Calculated properties

With PBE, we obtain for MnPd2Sb (P4/mmm) (no spin) (remark: doubtful) a DOS near E_F (about ±0.4 eV) of 1.483 states/eV per atom.
Calculations on Hf3Zr2N5 (R-3m) with LDA yield a DOS near E_F (about ±0.2 eV) of 0.322 states/eV per atom.
Calculations on BaSr2Ru3O9 (P4/mmm) with PBE yield a magnetic moment of 0.38 μB per atom.
Calculations on BaSrPb2O6 (Fm-3m) with MACE-MPA-0 (machine-learned potential) yield a minimum optical phonon frequency ω_min at the Γ point (imaginary modes negative) of -185.2 cm-1.
With PBEsol, we obtain for PdNiGeSi (Pmn21) ((001) in-plane biaxial strain of -2%) a distance from nickel to the furthest atom in its first coordination sphere of 2.865 Å and a strain perpendicular to the (001) plane of 2.259 %.
With PBEsol, we obtain for In2SiF6 (Fm-3m) a bulk modulus K of 24 GPa.
Calculations on Hf2CoNi3Si4 (C222) with PBEsol yield a formation energy from the elements of -0.81 eV/atom.
With LDA, we obtain for Pt8Ge3Si5 (Pm) a lattice constant a of 5.608 Å, a lattice parameter b of 3.613 Å, a unit cell dimension c of 11.94 Å, a crystal density of 13.17 g/cm3, a mean nearest-neighbor separation of 2.419 Å and an interaxial angle β in the conventional cell of 90.19 degrees.
Calculations on Sc2InGaB2N6 (C2) with PBEsol yield a mean B-site bond distance (CN = 6) of 2.024 Å.
Calculations on FeCoS2 (Imm2) with PBE (remark: doubtful: it includes the strain energy of another functional's geometry) yield a formation energy from the elements of -0.26 eV/atom.
With RPBE, we obtain for Zr3Mo2Si3 (P63/mcm) a formation energy from the elements of -0.71 eV/atom.
With LDA, we obtain for cubic rubidium germanium bromide a formation energy from the elements of -1.37 eV/atom.
With PBEsol, we obtain for MoSiC2 (P-4m2) a crystal density of 5.300 g/cm3, a mean nearest-neighbor separation of 1.934 Å, a lattice constant a of 3.117 Å, a unit cell dimension c of 4.774 Å and a mean Mo-site bond distance (CN = 4) of 2.026 Å.
Calculations on Hg4SeTe2S (Pm) (Pm order with 46% unlike pairs) with PBEsol yield a mean atomic volume of 30.7 Å³/atom.
With optB88-vdW, we obtain for C54 titanium disilicide (ε_[100] = +1.5%, uniaxial) a DOS near E_F (about ±0.2 eV) of 0.367 states/eV per atom, an E_strained − E_unstrained of 2.252 meV per atom and a uniaxial stress (+ tensile, − compressive) of 3.451 GPa.
Calculations on 211 MAX phase Nb2AlC ((11-20) in-plane biaxial strain of -0.8%) with PET-OMAD-S (machine-learned potential) yield a mean atomic volume of 14.2 Å³/atom.
With rSCAN, we obtain for LaScO3 (lanthanum scandate) (P3m1) a harmonic average of the effective mass of holes over crystal directions of 1.891 m_e.
Calculations on HfNb4N5 (I4/mmm) (ε_[001] = +1.5%, uniaxial) with r²SCAN yield a DOS near E_F (about ±0.2 eV) of 0.343 states/eV per atom.
With r²SCAN, we obtain for Li2MnO2F (Cc) (+2% biaxial strain in the (001) plane, other dimensions held) a largest single-site spin moment (m_max) of 3.353 Bohr magnetons.
With PBEsol, we obtain for AuAl (Fd-3m) (using the LiAl cell parameters) a mean nearest-neighbor separation of 2.737 Å and a mean Au-site bond distance (CN = 8) of 2.737 Å.
Calculations on Ag2F3 (R-3c) with PBEsol yield a mean atomic volume of 15.0 Å³/atom.
In experiments on unstrained Ba2ZrTiO6 (alloy, Pm-3m), the band gap is 3.3 eV (diffuse reflectance). Calculations on Ba2ZrTiO6 (P4mm) ((110) in-plane biaxial strain of -2%) with rev-vdW-DF2 yield a theoretical electronic band gap of 2.40 eV.
Calculations on WTaCuAl5 (P4/mmm) with SevenNet-l3i5 (machine-learned potential) yield a formation energy from the elements of -0.19 eV/atom.
Calculations on Cd2AsCl (R3m) with TASK yield a theoretical direct band gap of 0.146 eV.